| formula | symmetry | theory | volume [A^3/atom] | measured |
|---|---|---|---|---|
| CuLi3S2 | No. 115 | DFT (r2SCAN) | 14.7 | - |
| Li3MnN2 | No. 72 | DFT (r2SCAN) | 9.0 | - |
| ordered Na0.5Li0.5BO2 | No. 14 | r2SCAN+rVV10 | 9.6 | - |
| BiCl2LuO2 | No. 129 | r2SCAN+rVV10 | 17.2 | - |
| LaMg2 | P63/mmc | DFT (r2SCAN) | 28.4 | LaMg2 (Fd-3m): volume 28.14 Å³/atom (diffraction) |
| AsMnRh | No. 189 | DFT (PBE) | 14.8 | volume 15.02 Å³/atom (diffraction) |
| hexagonal AlPdY | No. 189 | DFT (PBEsol) | 19.4 | - |
| CaSnF6 | Fm-3m | DFT (r2SCAN) | 18.7 | - |
| Mn2FePt4Ga | I4/mmm | DFT (r2SCAN) | 14.5 | - |
| CrIn2O6Rb3 | No. 166 | DFT (r2SCAN) | 14.6 | - |
| TiMo4B15 | R3m | DFT (PBE) | 8.4 | - |
| AsBaCsS4 | No. 11 | DFT (PBE) | 33.5 | AsBaCsS4 (Pnma): volume 29.52 Å³/atom (220 K, diffraction) |